Calculated properties

According to PBEsol, SrAlInSnO$_{6}$ [R3] (remark: doubtful) has a hole mass (harmonic mean over directions) of 2.382 m_e.
According to SOGGA, Mg4Bi2AsPO12 [Amm2] (at 6 GPa) has a computed smallest direct gap of 3.616 eV.
At the HSE06 level, ZnCdSe$_{2}$ [P3m1] (3/3 superlattice) shows a computed band gap of 1.69 eV. When ZnCdSe2 (alloy, F-43m) is measured, the band gap is 2.1 eV (experimental value quoted from Adachi's 2009 compilation).
According to SCAN+rVV10, PtTi$_{2}$S$_{3}$Se$_{3}$ [P3m1] has an energy of formation of -1.12 eV/atom.
According to LDA, AlBN$_{2}$ [P$\bar{4}$m2] has a volume of 7.9 Å³/atom.
According to PET-OMAD-S (machine-learned potential), NbW$_{5}$Mo$_{2}$ [I4/mmm] (remark: without LO-TO splitting) has a top optical phonon of 259 cm-1.
According to HSE06, SrLa$_{2}$S$_{2}$H$_{4}$ [I4/mmm] (using the SrAc$_{2}$S$_{2}$H$_{4}$ cell parameters) has a computed smallest direct gap of 2.698 eV.
At the r2SCAN level, MgCu$_{2}$Se$_{2}$ [P$\bar{3}$m1] shows a mean electron mass of 0.12 m_e.
At the r²SCAN+SOC level, V$_{6}$MoRh [Cmmm] shows a volume of 13.5 Å³/atom.
According to HSE06, Cd$_{3}$ZnS$_{4}$ [R3m] has a computed smallest direct gap of 2.237 eV.
According to GLLB-SC, TiSi$_{3}$C$_{4}$ [Amm2] (remark: doubtful) has a mean electron mass of 0.60 m_e.
At the r2SCAN level, Ti$_{3}$InB$_{4}$ [Pmmm] shows a phonon-limited resistivity at 300 K of 27.3 μΩ cm.
According to HSE06, Zr$_{2}$Ti$_{3}$VO$_{2}$ [Imm2] has a volume of 14.2 Å³/atom.
According to WC, Rb$_{2}$KAt$_{3}$ [P$\bar{3}$m1] has a computed band gap of 2.92 eV.
According to r2SCAN, stannite copper cadmium germanium selenide [I$\bar{4}$2m] has a computed band gap of 0.15 eV. Experiment gives it a band gap of 1.2 eV (tetragonal stannite, single crystal, 300 K, optical absorption).
At the HSE06 level, Mg2Cd4TeSSe4 [C2/m] (-0.75% biaxial strain in the (001) plane) shows a computed band gap of 0.36 eV.
At the HSE06 level, Li3NbO4 [I4/mmm] (-0.75% biaxial strain in the (110) plane) shows a computed band gap of 2.66 eV.
According to PBEsol, beta-carborundum has a computed smallest direct gap of 4.443 eV. In experiments on it, the smallest direct gap is 6.0 eV (cubic, 300 K).
At the optB88-vdW+U+SOC level, Nd$_{2}$AuZnSi$_{2}$ [P$\bar{6}$m2] shows a density of states within about 0.2 eV of the Fermi level of 0.664 states/eV per atom, a largest spin moment on one atom of 2.901 μB and a largest orbital moment on one atom, in size of 1.398 μB.
At the LDA level, B2 rhodium aluminide (ε$_{biax}$ = -2% in the (111) plane) shows a density of states within about 0.2 eV of the Fermi level of 0.263 states/eV per atom, a mean Fermi velocity of 5.780 10⁵ m/s, an energy relative to the unstrained cell of 14.56 meV/atom and a mean in-plane stress, positive in tension of -9.173 GPa.
At the PBEsol level, CaAuO2 [C2/m] (on the lattice of SrAuO2) shows a lowest optical phonon at the zone centre (negative if imaginary) of 47.44 cm⁻¹.
According to PBEsol, anhydrous cadmium sulfate [Cmcm] has a shear modulus (Hill average) of 27.74 GPa, a Young's modulus (Hill average) of 72.14 GPa, a Poisson's ratio (Hill average) of 0.300, a longitudinal speed of sound in a polycrystal of 4.715 km/s and a transverse speed of sound in a polycrystal of 2.518 km/s.
At the HSE06 level, RuIr$_{3}$ [Pmmm] (remark: doubtful: it includes the strain energy of another functional's geometry) shows an energy of formation of -0.02 eV/atom.
According to v2-sregTM, CuAlSTe [Cc] (ε$_{biax}$ = +3% in the (001) plane) has a computed smallest direct gap of 1.479 eV.
According to r2SCAN, 4H-germanium (ε$_{biax}$ = +1.2% in the (11$\bar{2}$0) plane) has a lowest optical phonon at the zone centre (negative if imaginary) of 52.14 cm⁻¹.
At the LMBJ level, lithium aluminum diselenide [P$\bar{4}$m2] shows a computed band gap of 3.25 eV. As measured, LiAlSe2 (Pna21) has a band gap of 3.6 eV (powder, optical band gap).
According to PBEsol, Ti$_{2}$HgI$_{2}$Br$_{2}$ [C2/m] has a lowest optical phonon at the zone centre (negative if imaginary) of 12.00 cm⁻¹.
According to LDA, BaRhPO$_{6}$ [P312] (remark: doubtful) has a volume of 13.0 Å³/atom.
At the r2SCAN level, ScHfO [P4/nmm] (remark: doubtful: two programs disagree under PBEsol) shows a lattice constant c of 9.083 Å and a mean distance from the Hf site to its first shell of neighbours of 2.468 Å.
According to SevenNet-0 (machine-learned potential), InYScAl [F$\bar{4}$3m] has an energy of formation of -0.48 eV/atom.
According to HSE12, HfNbBN [R3m] has a volume of 11.9 Å³/atom.
According to r2SCAN, AgAuSn$_{4}$Bi$_{6}$ [P1] has an energy of formation of 0.12 eV/atom.